PET-MAD-S 1.6 (machine-learned potential) run on orthorhombic Mg2CuGaSe4 in Aem2 finished: cell volume per atom = 24.1 Å³ per atom
MN15 run on tetragonal KGaTe2 in I-42d, cell parameters taken from AgGaTe2 finished: theoretical band-gap energy = 4.08 eV
hybrid DFT (HSE06) run on SrIr3Ga2 in P6/mmm (remark: doubtful: it includes the strain energy of another functional's geometry) finished: ΔH_f = -0.58 eV/atom
DFT (PBEsol) run on rhombohedral HfTiCSi in R3m finished: density of states within about 0.2 eV of the Fermi energy = 0.397 states/eV per atom, mean Fermi speed = 4.802 10⁵ m/s
DFT (r2SCAN) run on monoclinic HfTi2PdNi3Sb4 in Pm finished: incompressibility = 107 GPa
hybrid DFT (HSE06) run on trigonal NaLiSc2S4 in P3m1, -3% (0001) biaxial strain finished: unit-cell edge length a = 3.598 Å, unit-cell parameter c = 26.20 Å, volumetric mass density = 2.805 g/cm3, average nearest-neighbor distance = 2.596 Å, shortest center-to-vertex distance in the Li coordination polyhedron = 2.603 Å, maximum first-shell Li–neighbour separation r_max = 2.725 Å
PET-OMAD-S (machine-learned potential) run on Zr4Ag in C2/m (remark: without LO-TO splitting) finished: top zone-centre optical mode = 176 1/cm
rVV10 run on trigonal antimony triiodide in P-31m finished: theoretical band-gap energy = 1.59 eV [observed: SbI3 (R-3): band gap 2.1 eV (single crystal, 295 K, optical absorption)]
AM05 run on cubic GeSi5N8 in F-43m finished: harmonic average of the effective mass of holes over crystal directions = 0.760 m₀
MACE-MPA-0 (machine-learned potential) run on cubic TiVFeCo in F-43m, +0.8% (001) biaxial strain finished: cell volume per atom = 12.5 Å³ per atom
hybrid DFT (HSE06) run on tetragonal Ni4BPb in P4/mmm (remark: without LO-TO splitting) finished: top zone-centre optical mode = 489 1/cm
rev-vdW-DF2 run on orthorhombic CuBiO2 in Pma2, at p = 5 GPa finished: unit-cell edge length a = 4.534 Å, unit-cell parameter b = 5.341 Å, unit-cell parameter c = 4.590 Å, volumetric mass density = 9.101 g/cm3, average nearest-neighbor distance = 2.121 Å, shortest center-to-vertex distance in the Bi coordination polyhedron = 2.185 Å